DFT results

| Formula | Symmetry | Method | Volume [Å³ per atom] | measured |
|---|---|---|---|---|
| Pd3 Ti2 | Cmcm | MEAM (force field) | 15.3 | volume 15.33 Å³/atom (diffraction) |
| AgCuS | Pnma | PET-OMAD-S (machine-learned potential) | 16.8 | AgCuS (Pmc21): volume 17.63 Å³/atom (120 K, diffraction) |
| As2 Ca1 Pd2 | P4/mmm | DFT-PBEsol | 18.8 | - |
| Hg1 S6 Zn5 | Pm | MACE-MPA-0+D3(BJ) (machine-learned potential) | 20.5 | - |
| Li4NH | I41/a | DFT (r2SCAN) | 9.6 | volume 9.79 Å³/atom (293 K, diffraction) |
| HfNbN2 | P-6m2 | DFT-PBEsol | 10.9 | - |
| quaternary Heusler VFeCoAl | F-43m | DFT-PBEsol | 11.4 | - |
| Al4 As5 Ga1 | Cm | GFN1-xTB (tight binding) | 22.1 | - |
| Sr2ZrSnO6 | P4/mmm | DFT-PBEsol | 13.7 | - |
| CdZnAs2S6 | C2 | PET-OMat-S+D3(BJ) (machine-learned potential) | 21.7 | - |
| Cd5 S1 Te4 | R3m | PET-OMat-S (machine-learned potential) | 34.2 | - |
| Na3AsS2Se2 | P21 | DFT-PBEsol | 22.8 | - |
| N3 Nb1 Ti1 Zr1 | Imm2 | DFT-PBEsol | 10.6 | - |
| Ge1 O6 Si2 | C222 | MACE-MPA-0 (machine-learned potential) | 14.8 | - |
| Mo2CSi | P-6m2 | DFT-PBEsol | 12.3 | - |
| monoclinic CoGe | - | DFT (r2SCAN) | 13.0 | - |
| hcp Ge | P63/mmc | DFT (r2SCAN) | 18.6 | Ge (Fd-3m): volume 22.64 Å³/atom (298 K, diffraction) |
| Br1 I1 Nb1 O1 | C2 | PBE+D3(BJ) | 24.6 | - |
| trigonal Se | P3221 | PBE+D3(BJ) | 24.2 | volume 27.10 Å³/atom (diffraction) |
| Ba2 Hf1 O5 S1 Zr1 | Imma | DFT-PBE | 16.7 | - |
| TiMoSi4 | F222 | MACE-MPA-0 (machine-learned potential) | 13.7 | - |
| 2H-PbI2 | P-3m1 | r2SCAN+rVV10 | 42.3 | volume 41.79 Å³/atom (diffraction) |
| SnSiO4 | P-421m | DFT-PBE | 10.2 | - |
| Al1 As2 Ga2 P1 | Cm | DFT-PBEsol | 21.9 | - |
| C1 Hf3 N3 Ti1 | P4mm | PET-OMAD-S (machine-learned potential) | 11.2 | - |
| In1 Li3 Na1 O6 V1 | P1 | PBE+U | 12.9 | - |
| delafossite CuInO2 | R-3m | DFT-PBEsol | 13.5 | volume 13.60 Å³/atom (diffraction) |
| Pt2 S1 Te3 | P3m1 | PBE+D3(BJ) | 22.0 | - |
| O8 Si1 Sn2 Ti1 | C2/m | DFT-PBE | 10.9 | - |
| zinc-blende GaP | F-43m | DFT (r2SCAN) | 20.3 | volume 20.24 Å³/atom (diffraction) |
| Te | Pm-3m | DFT-PBE | 32.8 | Te (P3121): volume 34.00 Å³/atom (diffraction) |
| Hf2CN | P4/mmm | MACE-MPA-0 (machine-learned potential) | 11.9 | - |